Calculated properties

1. VCoGe in I4mm: r2SCAN D(E) averaged from about 0.2 eV below to about 0.2 eV above EF 0.722 states/eV per atom, ⟨vF⟩ 1.767 10⁵ m/s, shear modulus (VRH average) 77.17 GPa, isotropic Young's modulus in the Voigt–Reuss–Hill (VRH) scheme 205.8 GPa, elastic modulus C11 310.2 GPa, elastic modulus C12 134.8 GPa
2. GaMgB4 in P6/mmm: HSE12 D(E) averaged from about 0.2 eV below to about 0.2 eV above EF 0.092 states/eV per atom
3. SnY3Mg2 in P-3m1: PBEsol D(E) averaged from about 0.2 eV below to about 0.2 eV above EF 0.741 states/eV per atom, shear modulus (VRH average) 28.42 GPa, isotropic Young's modulus in the Voigt–Reuss–Hill (VRH) scheme 72.54 GPa, elastic modulus C11 111.1 GPa, elastic modulus C12 34.11 GPa, elastic modulus C13 18.40 GPa
4. TaMo3C2N2 in R-3m, keeping the Zr3TaC2N2 lattice: BEEF-vdW D(E) averaged from about 0.2 eV below to about 0.2 eV above EF 0.820 states/eV per atom
5. CaZn in Cmcm, +3.6% shear strain between [100] and [010]: MS2 D(E) averaged from about 0.2 eV below to about 0.2 eV above EF 0.754 states/eV per atom
6. Ti2AlC MAX phase in P63/mmc, +4.5% biaxial strain in the (10-10) plane, other dimensions held: HSE06 D(E) averaged from about 0.2 eV below to about 0.2 eV above EF 0.244 states/eV per atom, ΔE vs. the undeformed cell 59.55 meV per atom, average of the two in-plane principal stresses (tension taken as positive) 13.78 GPa
7. PbIn6Sr2 in P-3m1: LDA D(E) averaged from about 0.2 eV below to about 0.2 eV above EF 0.474 states/eV per atom
8. L10 NiPt in P4/mmm, +2.4% biaxial strain in the (100) plane: r2SCAN+SOC D(E) averaged from about 0.2 eV below to about 0.2 eV above EF 1.067 states/eV per atom, maximum site-projected spin moment 0.899 μ_B, largest orbital moment magnitude on any atom 0.067 μ_B; vs measured: unstrained Ni0.5Pt0.5 (alloy, Fm-3m): ordered moment = 0.28 μB (for Ni, magnetic diffuse neutron scattering)
9. HfZr4SiN2 in P-6m2: HSE06 D(E) averaged from about 0.2 eV below to about 0.2 eV above EF 0.487 states/eV per atom
10. SnAg8 in I4/mmm: vdW-DF2 (remark: doubtful) D(E) averaged from about 0.2 eV below to about 0.2 eV above EF 0.261 states/eV per atom
11. AuPt4CrP in P4/mmm: BEEF-vdW D(E) averaged from about 0.2 eV below to about 0.2 eV above EF 0.713 states/eV per atom, spin polarisation in the vicinity of the Fermi level 62.02 %, maximum site-projected spin moment 3.519 μ_B
12. Ta2Nb3Ag in Cmmm: r2SCAN+rVV10 D(E) averaged from about 0.2 eV below to about 0.2 eV above EF 0.997 states/eV per atom